At the r2SCAN+D3(BJ) level, the Sb$_\text{N}$ defect (site 1 of 8) in rhombohedral ordered Sc$_{0.5}$In$_{0.5}$N in R3m (1 in 24) shows a computed widest band gap in the vicinity of the Fermi level of 0.506 eV and a computed highest occupied to lowest unoccupied eigenvalue gap of 0.506 eV. At the r2SCAN+rVV10 level, BeCd4SSe4 in R3m shows a computed widest band gap in the vicinity of the Fermi level of 1.269 eV and a computed highest occupied to lowest unoccupied eigenvalue gap of 1.269 eV. According to LDA, monoclinic Br$_{4}$Cl$_{2}$TeTl$_{2}$ in C2/m has a computed widest band gap in the vicinity of the Fermi level of 2.035 eV and a computed highest occupied to lowest unoccupied eigenvalue gap of 2.035 eV. At the r2SCAN+SOC level, monoclinic GaN$_{6}$Sc$_{3}$Y$_{2}$ in C2/m shows a computed widest band gap in the vicinity of the Fermi level of 0.744 eV and a computed highest occupied to lowest unoccupied eigenvalue gap of 0.744 eV. According to HSE06+D3(BJ), BaBi2F12 in P-1 has a computed widest band gap in the vicinity of the Fermi level of 5.401 eV and a computed highest occupied to lowest unoccupied eigenvalue gap of 4.850 eV. According to LDA+U, triclinic Pb$_{4}$Se$_{3}$Sn$_{2}$Te$_{3}$ in P1 has a computed widest band gap in the vicinity of the Fermi level of 0.233 eV and a computed highest occupied to lowest unoccupied eigenvalue gap of 0.233 eV. According to B3LYP, orthorhombic ordered GaAs$_{0.625}$Sb$_{0.375}$ in Pmm2 has a computed widest band gap in the vicinity of the Fermi level of 0.840 eV and a computed highest occupied to lowest unoccupied eigenvalue gap of 0.840 eV. At the GGA-PBEsol level, the Va$_\text{Ga}^{0}$ defect (next to 4 P) in orthorhombic As$_{2}$Ga$_{2}$In$_{5}$P$_{5}$ in Imm2 (28-atom cell) shows a computed widest band gap in the vicinity of the Fermi level of 0.325 eV and a computed highest occupied to lowest unoccupied eigenvalue gap of 0.000 eV. At the GGA-PBEsol level, Pb substituting for Ga in spinel ZnGa2O4 in Fd-3m (1 in 8) shows a computed widest band gap in the vicinity of the Fermi level of 1.382 eV and a computed highest occupied to lowest unoccupied eigenvalue gap of 0.000 eV. According to optB88-vdW, the P$_\text{O}$ defect (site 3 of 3) in monoclinic Ag$_{2}$O$_{3}$Se in P2$_{1}$/c (4.17% P) has a computed widest band gap in the vicinity of the Fermi level of 1.375 eV and a computed highest occupied to lowest unoccupied eigenvalue gap of 0.027 eV. In experiments on undoped Ag2O3Se (P21/c), the band gap is 3.72 eV (powder, diffuse reflectance). According to HISS, LiAc2FeO6 in Fm-3m (remark: not the ground state) has a computed widest band gap in the vicinity of the Fermi level of 2.670 eV, a computed highest occupied to lowest unoccupied eigenvalue gap of 2.670 eV and a maximum spin magnetic moment on a single atom of 2.865 Bohr magnetons. At the HSE level, the Va$_\text{O}^{0}$ defect (site 1 of 2) in tetragonal Ge$_{2}$O$_{8}$TaY in I-4 (24-atom cell) shows a computed widest band gap in the vicinity of the Fermi level of 3.316 eV and a computed highest occupied to lowest unoccupied eigenvalue gap of 3.316 eV. According to HSE, the Se$_\text{Cl}$ defect (next to 1 Au) in tetragonal AuCl$_{6}$Cs$_{2}$Cu in I4/mmm (1 in 18) has a computed widest band gap in the vicinity of the Fermi level of 1.978 eV, a net magnetic moment of the simulation cell (spin only) of 1 Bohr magnetons and a maximum spin magnetic moment on a single atom of 0.576 Bohr magnetons. At the HSEsol level, Sc6Al2PO11 in P1 (close pair) shows a computed widest band gap in the vicinity of the Fermi level of 3.008 eV and a computed highest occupied to lowest unoccupied eigenvalue gap of 3.008 eV. At the evGW0@r2SCAN level, laurionite-type BaClHO shows a computed widest band gap in the vicinity of the Fermi level of 7.746 eV and a computed highest occupied to lowest unoccupied eigenvalue gap of 7.746 eV. At the r²SCAN level, B substituting for Ge in GeSiO4 in Cm (25% B) shows a computed widest band gap in the vicinity of the Fermi level of 4.518 eV and a computed highest occupied to lowest unoccupied eigenvalue gap of 0.679 eV.